DFT results

B1 S3 Tl1 (P2<sub>1</sub>/c) by GGA-PBEsol -> V/N 20.7 Å^3/atom; vs experiment: volume 21.44 Å³/atom (diffraction)
ordered Ga<sub>0.6</sub>Al<sub>0.4</sub>Sb (I-4m2), (100) facet, film 8.8 angstroms in thickness by GGA-PBE -> ionisation energy 4.67 eV
Cs2 Mn1 Te2 (C2/c), point defect K<sub>Cs</sub>, sublattice concentration 1/12 by r²SCAN+rVV10 -> M<sub>tot</sub> per cell 0.000 μ_B, highest spin magnetic moment among all atomic sites 4.352 μ_B
Nb1 S1 Se1 (R3m), ultrathin sheet, 1L nanosheet by vdW-DF-cx (remark: doubtful) -> work function 5.94 eV
ordered GaP<sub>0.5</sub>Sb<sub>0.5</sub> (P-4m2), point defect P<sub>Sb</sub><sup>0</sup>, biaxial ε<sub>∥</sub> = +1% on (001), 32 atoms/cell by revPBE -> calculated maximum bandgap in the neighbourhood of the Fermi energy 0.268 eV, calculated energy gap between occupied and unoccupied states 0.268 eV
Ge2 Ni1 Zr1 (Pmn2<sub>1</sub>), (100) facet, film 5.9 angstroms in thickness by GGA-PBEsol -> work function 4.21 eV
Pb2 W1 (P6<sub>2</sub>22), (0001) facet, film 5.1 angstroms in thickness by GGA-PBE -> surface formation energy 0.35 J m⁻²
MoSTe, sheet by r²SCAN -> calculated band gap 1.51 eV
Au1 Cu1 Sn2 (P312), (11-20) facet, film 3.7 angstroms in thickness by GGA-PBEsol -> surface formation energy 0.70 J m⁻²
Cu1 Pt1 Sn2 (P-3m1) by GGA-PBE -> DOS within ~0.2 eV of E<sub>F</sub> 0.349 states/eV per atom, ⟨v<sub>F</sub>⟩ 9.325 10⁵ m/s
Si4 Ta1 Ti1 (C2), point defect As<sub>Si</sub> (site 1 of 4), sublattice concentration 1/20 by GGA-PBEsol -> DOS within ~0.4 eV of E<sub>F</sub> 0.453 states/eV per atom
PbZrO3 (P4mm) by r²SCAN -> average ε<sub>∞</sub> 5.552, n<sub>∞</sub> (orientational average) 2.356, n<sub>e</sub> − n<sub>o</sub> -0.062; vs experiment: PbZrO3 (Pbam): electronic permittivity 4.8, refractive index 2.2 (at 589 nm, greatest principal value)